Calculated properties

formula  space group  functional  remark  average volume per atom [Å³/atom]  experiment
YbPdAs  #189  DFT-PBEsol  doubtful: the pseudopotential, basis or grid may have caused an error  18.3  -
ordered IrPSe0.75S0.25  #146  PET-OMat-S (machine-learned potential)  -  16.4  -
In7Te10  R32  DFT-r2SCAN  -  38.0  volume 35.52 Å³/atom (diffraction)
Na2CuCl3  I4/mmm  SCAN  -  19.7  -